DFT results

## Mg2SSe in P-4m2
DFT (PBE) results
remark: without LO-TO splitting
highest phonon wavenumber at q = 0 (without LO–TO splitting): 320 cm⁻¹

## ordered CuIn0.75Al0.25O2 in C2/m, No. 12, +1.5% (001) biaxial strain, out-of-plane dimension fixed
DFT (PBEsol) results
remark: doubtful
mh* (harmonic average over directions): 3.457 mₑ

## MgAl in P4/mmm
r2SCAN meta-GGA results
mean atomic volume: 18.8 Å³/atom

## TiGeO4 in P-42_1m, No. 113
DFT (PBEsol) results
εs: 142.5

## Ru4Pt in P-3m1, No. 164, -2% isotropic strain within the (0001) plane
PET-OMat-S (machine-learned potential) results
mean atomic volume: 13.8 Å³/atom

## RhCo in R-3m, No. 166
revTPSS results
average DOS within approximately ±0.4 eV of the Fermi level: 1.329 states/eV per atom
largest atomic spin magnetic moment: 1.740 μB

## AgCu6In5 in P3m1, at 4 GPa
r2SCAN meta-GGA results
lattice parameter along the a axis: 3.018 Å
c-axis lattice parameter: 25.66 Å
mass per unit volume: 8.723 g/cm^3
average nearest-neighbour interatomic distance: 2.597 Å
min. Ag–1NN distance: 2.647 Å
maximum distance from Ag to its first-shell neighbors: 3.018 Å

## SrTiO3 (strontium titanate) in P6_3/mmc, No. 194, +2% strain applied along the [1-100] axis
rigid-ion Morse (force field) results
mean atomic volume: 12.7 Å³/atom
lab value: unstrained SrTiO3 (Pm-3m): volume = 11.91 Å³/atom (diffraction)

## SrPbAsI in Pmm2, No. 25
revTPSS results
remark: doubtful: the gap is so narrow that the bands may be inverted
mh* (harmonic average over directions): 0.738 mₑ

## InBAsP in Pmm2, No. 25
DFT (PBE) results
remark: without LO-TO splitting
highest phonon wavenumber at q = 0 (without LO–TO splitting): 590 cm⁻¹

## WSe2 (tungsten diselenide), two-dimensional crystal
DFT (PBEsol) results
computed energy band gap: 1.54 eV

## ordered GaSe0.5S0.5 in P-6m2, No. 187
GW (G0W0 from PBE) results
computed smallest direct gap: 2.233 eV

## Mn3Fe3Ga2 in Amm2, No. 38
DFT (PBEsol) results
mean atomic volume: 11.4 Å³/atom

## Ga5ScN6 in R3, No. 146
GFN1-xTB (tight binding) results
c44: 32.57 GPa
Poisson's ratio (Hill): 0.319
polycrystalline longitudinal sound velocity: 5.421 km s⁻¹
speed of sound (shear waves, polycrystal): 2.793 km s⁻¹
θD from the mean sound velocity: 403.7 K

## WSeTe in P6_3mc, No. 186, -2.25% isotropic strain within the (0001) plane
PBE+D3(BJ) results
strain along the (0001) plane normal: 0.947 %

## ScBiO3 in I4/mcm, No. 140
DFT (PBE) results
mass per unit volume: 6.446 g/cm^3
average nearest-neighbour interatomic distance: 2.262 Å
lattice parameter along the a axis: 6.095 Å
c-axis lattice parameter: 8.373 Å
mean distance d_avg of the 6 nearest atoms from the Bi site: 2.264 Å